compound, space group, theory, calculated bandgap energy [eV], expt.
Li2Tl2SnTe4, Fmm2, GW (G0W0 from HSE06), 1.57, -
Sr2CoSbO6, P-1, r2SCAN+rVV10, 0.92, -
RbCu2TaTe4, Ama2, hybrid DFT (HSE06), 1.78, -
BaCu2ThTe4, C2/m, DD-r2SCANH with spin-orbit coupling, 1.04, -
pilsenite (Bi4Te3), R-3m, rev-vdW-DF2, 0.00, -
LiReO2F4, C2221, hybrid DFT (HSE06), 4.74, -
KH4BO4, I-4, DD-r2SCANH, 10.19, -
LaBiO3, Pnma, hybrid DFT (HSE06), 3.57, -
KCuZrS3, Cmcm, HSEsol, 1.45, "optical gap = 1.4 eV (at an unstated temperature, by diffuse reflectance, on a powder)"
VCr2P3, P63/mmc, DFT (r2SCAN), 0.00, -
SrSnS2, P41212, hybrid DFT (HSE06), 0.77, -
Ag5Cl7, I4/mmm, hybrid DFT (HSE06), 0.38, -
K4(SO4)Te, P3m1, hybrid DFT (HSE06), 3.87, -
SrGa2Se4, I-4, hybrid DFT (HSE06), 3.13, -
FeTe, Cmme, hybrid DFT (HSE06), 1.11, -
CaSO4, P213, hybrid DFT (HSE06), 7.44, -